Computed values

r²SCAN predicts that cubic Ru$_{2}$GaGe (#225) has a bulk modulus of 231 GPa.

r²SCAN gives the (0001) surface of SrCa2N2 (P-3m1) a surface energy of 0.47 J/m2.

r²SCAN predicts that tetragonal Cu$_{5}$Hg$_{2}$BeGe$_{2}$Te$_{10}$ (#121) (no spin) has a density of 6.45 g/cm³, a cohesive energy of 2.88 eV/atom and a states at Fermi level of 0.214 per eV per atom.

r²SCAN+rVV10 gives triclinic Mg$_{3}$Sn$_{5}$O$_{13}$(104) (#2) a surface energy of 1.29 J/m2.

HSE06+D3 predicts that rhombohedral Sc$_{2}$TeSe$_{2}$ (#166) has a net moment of 0.00 μB/atom.

r²SCAN+rVV10 predicts that neutral Va$_{\mathrm{Bi}}$ in tetragonal La$_{4}$YAu$_{2}$Bi (#140) has a change of the net moment by a vacancy of 0.24 μB.

HSE gives hexagonal Ca$_{3}$SiO (#194) a calculated band gap of 1.22 eV. Experiment gives Ca3SiO (Pnma) a band gap of 0.87 eV (powder, diffuse reflectance).

r²SCAN+rVV10 gives monoclinic MgV$_{2}$Si$_{21}$O$_{48}$ (#5) a volume of 12.6 Å³/atom.

HSE predicts that tetragonal TiVCo$_{2}$SnBi (#115) has a calculated band gap of 1.14 eV.

r²SCAN+rVV10 predicts that monoclinic AgBe₂Au₃O₈ (P2₁/m, no. 11) has a density of 8.35 g/cm³, an energy above competing phases of 45 meV/atom and a cohesive energy of 4.20 eV/atom.

r²SCAN+rVV10 predicts that Li3GaC3 (P-3m1) has a net moment of 0.05 μB/atom.

RPBE against the same mixture relaxed again gives orthorhombic SrB$_{12}$O$_{19}$ (#31) (compare: mixture) an energy in RPBE above the mixture of its competing phases of 62 meV per atom.

r²SCAN predicts that cubic Zr$_{4}$Ni$_{4}$Sn$_{3}$Sb (#215) has a volume of 19.0 Å³/atom.

r²SCAN predicts that monoclinic LiGaSi$_{2}$O$_{6}$ (#15) has a density of 3.74 g/cm³, an energy above competing phases of 13 meV/atom and a cohesive energy of 5.79 eV/atom.

HSE predicts that AcTaO4 (P2/c) has a calculated band gap of 5.57 eV.

HSE06 with spin-orbit coupling predicts that InSbSe (P3m1) has a calculated band gap of 0.26 eV.

r²SCAN predicts that rhombohedral PdPt$_{3}$Sc$_{4}$O$_{14}$ (#166) has a volume of 10.8 Å³/atom.

r²SCAN predicts that hexagonal Zr$_{5}$B$_{8}$Sb$_{2}$ (#187) has an energy of formation of -0.90 eV/atom.

r²SCAN gives ScTiCo2Si2 (Pmn21) a largest atomic moment of 0.92 μB, a magnetisation of 0.00 T, a size of the spin polarisation at Fermi level of 0.00 % and a lead of parallel spins over the best other order of -24 meV per magnetic atom.

r²SCAN+rVV10 gives rhombohedral Tl$_{2}$BaO$_{2}$ (#166) an energy of formation of -1.55 eV/atom.

the study of a defect (r²SCAN+rVV10, against HSE06's band edges, with one trapped carrier's self-interaction removed) predicts that Te$_{\mathrm{I}}$ in orthorhombic ZnGe$_{2}$I$_{6}$ (#43) has a defect's formation energy in mid-gap, under the growth that favours it of 0.06 eV.

r²SCAN predicts that triclinic Sr$_{6}$Te$_{2}$O$_{13}$ (#1) has a net moment of 0.00 μB/atom.

r²SCAN predicts that monoclinic RhPt$_{3}$Sb$_{4}$(010) (#10) has a surface energy of 0.80 J/m2.

r²SCAN+rVV10 predicts that the (001) surface of PtRuSbTe3 (P21) has a work function of 4.75 eV.